crystal; space group; theory; result; experimental value
Ba2Bi; I4/mmm; GGA-PBE; average volume per atom 45.9 A^3/atom; -
Li2UO4; Cmce; r²SCAN; heat of formation -2.90 eV per atom; Li2UO4 (Pnma): formation enthalpy -1970 kJ/mol (298.15 K, solution calorimetry)
Al3AsSe3; Cm; HSE06+D3; heat of formation -0.83 eV per atom; -
Ba2NiSn3; Pmmn; GGA-PBE; "calculated density 6.12 g/cm³; decomposition energy ΔEd (compound minus competing phases) 20 meV/atom; E_coh 3.56 eV per atom; N(EF) 0.55 per eV per atom"; -